Simulation summary

Crystal & Symmetry & System & Theory & Average volume per atom [Å³/atom] & measured \\
\hline
HfPt7 intermetallic & Fm-3m & - & LDA & 15 & - \\
strontium telluride SrTe3 & P-421m & at 1 GPa & HSE06 & 32 & - \\
ZrTaAg8 intermetallic & Cmmm & - & LDA & 17 & - \\
CH6N4O4 & P21/c & at 8 GPa & HSE06+D3 & 7 & CH6N4O4 (P21/c) at ambient pressure: volume = 9.09 Å³/atom (296 K, diffraction) \\
Mg2SbN3 & C2/c & - & PBEsol & 13 & - \\
PtSbS & P213 & at 4 GPa & LDA & 19 & - \\
Be2Ge & Fm-3m & - & rSCAN & 13 & - \\
Fe7Pb intermetallic & I4/mmm & - & r2SCAN & 13 & - \\
Sn2Ge5Se3Te4 & Cm & +3% biaxial strain in the (100) plane & r2SCAN & 30 & - \\
titanium tungsten vanadium carbide TiWV2C4 & C2/m & - & BEEF-vdW & 10 & - \\
W2CoPtNi2 intermetallic & P4mm & - & PET-OMat-S (machine-learned potential) & 13 & - \\
BaGa2B2S7 & R32 & - & PBEsol & 28 & - \\
lead cadmium telluride PbCdTe2 & P-4m2 & - & WC & 40 & - \\
strontium lutetium hafnium oxide SrLu2HfO6 & R-3 & - & PET-OMat-S (machine-learned potential) & 15 & - \\
vanadium molybdenum selenide V2MoSe6 & P-6m2 & +2% uniaxial strain along [11-20] & r2SCAN+rVV10 & 22 & - \\
Fe7Ru intermetallic & Fm-3m & - & HSE06 & 13 & - \\